Calculated properties

According to GGA-PBE, niobia (Nb2O5) (I4/mmm, tetragonal) (at 2 GPa) has a volume of 18.9 Å³ per atom. As measured, Nb2O5 (C2/c) at ambient pressure has a volume of 11.91 Å³/atom (diffraction).
At the GGA-PBE level, a sheet of Sn2GeS5Se shows a lattice constant a of 6.316 Å, a lattice constant b of 10.91 Å, a mean distance to the nearest neighbour of 2.498 Å and a height between the outermost atoms of 3.050 Å.